{"formula": "lanthanum oxide bromide", "sg": "#129", "xc": "GW (G₀W₀@r²SCAN)", "theoretical energy gap [eV]": 6.90, "measured": "band gap 5.35 eV (powder, diffuse reflectance)"}